{"formula": "Sc2VAlO6", "sg": "R3", "xc": "DFT (r2SCAN)", "calculated largest eigenvalue gap in the neighborhood of the Fermi level [eV]": 2.332, "calculated HOMO-LUMO energy gap ΔEHL [eV]": 0.826}
{"formula": "Ca2MnWO6", "sg": "P2_1/c", "case": "Mo_W, 1 in 4", "xc": "TM", "remark": "not the ground state; doubtful", "calculated largest eigenvalue gap in the neighborhood of the Fermi level [eV]": 0.404}
{"formula": "K4BeAs2", "sg": "R-3m", "case": "neutral Be vacancy, 49-atom cell", "xc": "hybrid DFT (HSE06)", "remark": "doubtful", "calculated largest eigenvalue gap in the neighborhood of the Fermi level [eV]": 0.953}
{"formula": "TiVO4", "sg": "Pca2_1", "case": "Cr_V, 12.5% Cr", "xc": "hybrid DFT (HSE06)", "remark": "doubtful: the cells may differ in a second way, such as a distortion that only some of them made, so their differences needn't come from the stated change", "calculated largest eigenvalue gap in the neighborhood of the Fermi level [eV]": 2.402, "calculated HOMO-LUMO energy gap ΔEHL [eV]": 2.402}
{"formula": "TiSi7C8", "sg": "P3m1", "case": "N substituting for C (site 4 of 8), 12.5% N", "xc": "B3PW91", "calculated largest eigenvalue gap in the neighborhood of the Fermi level [eV]": 0.452, "calculated HOMO-LUMO energy gap ΔEHL [eV]": 0.000}
{"formula": "Mg2Cd2S3Te", "sg": "R3m", "case": "neutral Te vacancy, 32-atom cell", "xc": "hybrid DFT (HSE06)", "calculated largest eigenvalue gap in the neighborhood of the Fermi level [eV]": 1.039, "calculated HOMO-LUMO energy gap ΔEHL [eV]": 1.039}
{"formula": "Ga3Al3P4Sb2", "sg": "Cm", "xc": "SOGGA11-X", "calculated largest eigenvalue gap in the neighborhood of the Fermi level [eV]": 3.006, "calculated HOMO-LUMO energy gap ΔEHL [eV]": 3.006}
{"formula": "Ca3MnN3", "sg": "Cmcm", "case": "O substituting for N (5-fold site), 1 in 12", "xc": "r2SCAN+rVV10", "calculated largest eigenvalue gap in the neighborhood of the Fermi level [eV]": 0.286, "calculated HOMO-LUMO energy gap ΔEHL [eV]": 0.286}
{"formula": "CdSnO3", "sg": "R3c", "xc": "hybrid DFT (HSE06)", "calculated largest eigenvalue gap in the neighborhood of the Fermi level [eV]": 2.499, "calculated HOMO-LUMO energy gap ΔEHL [eV]": 2.499, "experiment": "CdSnO3 (Pnma): optical gap = 3.0 eV (at an unstated temperature)"}
{"formula": "tetragonal zircon BiVO4", "sg": "I41/amd", "xc": "HISS", "calculated largest eigenvalue gap in the neighborhood of the Fermi level [eV]": 4.377, "calculated HOMO-LUMO energy gap ΔEHL [eV]": 4.377}
{"formula": "Zn2GeO4", "sg": "I4_1/amd", "xc": "DFT (r2SCAN)", "calculated largest eigenvalue gap in the neighborhood of the Fermi level [eV]": 2.114, "calculated HOMO-LUMO energy gap ΔEHL [eV]": 2.114, "experiment": "Zn2GeO4 (R-3): band gap = 4.68 eV"}
{"formula": "GeSb2Te4", "sg": "R3m", "case": "Ag_Sb (site 2 of 2), 1 in 8", "xc": "hybrid DFT (HSE06)", "calculated largest eigenvalue gap in the neighborhood of the Fermi level [eV]": 0.519, "calculated HOMO-LUMO energy gap ΔEHL [eV]": 0.000}
{"formula": "In2Ga2PAs3", "sg": "Amm2", "case": "Pb_In, 1 in 8", "xc": "hybrid DFT (HSE06)", "calculated largest eigenvalue gap in the neighborhood of the Fermi level [eV]": 0.381, "calculated HOMO-LUMO energy gap ΔEHL [eV]": 0.000}
{"formula": "NbCl2BrI", "sg": "Immm", "xc": "DD-RSH-CAM", "calculated largest eigenvalue gap in the neighborhood of the Fermi level [eV]": 2.558, "calculated HOMO-LUMO energy gap ΔEHL [eV]": 2.558}
{"formula": "Ga2Se3", "sg": "I4_1md", "case": "v_Se⁰ (3-fold site), 40-atom cell", "xc": "CAM-B3LYP", "calculated largest eigenvalue gap in the neighborhood of the Fermi level [eV]": 5.098, "calculated HOMO-LUMO energy gap ΔEHL [eV]": 5.098, "experiment": "undoped Ga2Se3 (Cc): band gap = 2.28 eV (optical absorption edge)"}
{"formula": "Y3BiO3", "sg": "P-1", "case": "S_O (site 3 of 3), 1 in 12", "xc": "DD-r2SCANH", "calculated largest eigenvalue gap in the neighborhood of the Fermi level [eV]": 0.947, "calculated HOMO-LUMO energy gap ΔEHL [eV]": 0.947}
{"formula": "monoclinic fergusonite LuNbO4", "case": "Ca_Lu, 1 in 4", "xc": "DFT-PBEsol", "remark": "doubtful: the moment doesn't fit the electron count, so bands are partly filled on this k-mesh", "calculated largest eigenvalue gap in the neighborhood of the Fermi level [eV]": 3.640, "calculated HOMO-LUMO energy gap ΔEHL [eV]": 0.000}
{"formula": "Mg3Cd2Zn3O8", "sg": "Pm", "case": "Li_Zn (site 3 of 3), 1 in 6", "xc": "DFT (LDA)", "calculated largest eigenvalue gap in the neighborhood of the Fermi level [eV]": 1.054, "calculated HOMO-LUMO energy gap ΔEHL [eV]": 0.000}
{"formula": "LaCoO3", "sg": "R-3c", "case": "Y substituting for La, 1 in 8", "xc": "DD-RSH-CAM", "calculated largest eigenvalue gap in the neighborhood of the Fermi level [eV]": 4.178, "calculated HOMO-LUMO energy gap ΔEHL [eV]": 4.178, "experiment": "undoped LaCoO3 (R-3c): band gap = 0.3 eV"}
{"formula": "15R-SiC", "sg": "R3m", "case": "Te substituting for Si (site 4 of 5), 1 in 35", "xc": "DFT (r2SCAN)", "calculated largest eigenvalue gap in the neighborhood of the Fermi level [eV]": 1.719, "calculated HOMO-LUMO energy gap ΔEHL [eV]": 0.167, "experiment": "undoped SiC (15R, R3m): band gap = 3.0 eV (indirect)"}
{"formula": "Mg2SnSiN4", "sg": "I-42m", "xc": "DSH", "calculated largest eigenvalue gap in the neighborhood of the Fermi level [eV]": 3.369, "calculated HOMO-LUMO energy gap ΔEHL [eV]": 3.369}
{"formula": "Ga2SeS", "sg": "R-3m", "case": "neutral S vacancy, 32-atom cell", "xc": "r2SCAN+D3(BJ)", "calculated largest eigenvalue gap in the neighborhood of the Fermi level [eV]": 0.586, "calculated HOMO-LUMO energy gap ΔEHL [eV]": 0.586}
{"formula": "Cu3NbSeTe3", "sg": "R3m", "case": "P_Se, 1 in 4", "xc": "DFT-PBEsol", "calculated largest eigenvalue gap in the neighborhood of the Fermi level [eV]": 0.854, "calculated HOMO-LUMO energy gap ΔEHL [eV]": 0.000}
{"formula": "KLiBr2", "sg": "Cmcm", "case": "v_Br⁰ (4-fold site), 32-atom cell", "xc": "DFT-PBEsol", "calculated largest eigenvalue gap in the neighborhood of the Fermi level [eV]": 3.304, "calculated HOMO-LUMO energy gap ΔEHL [eV]": 0.391}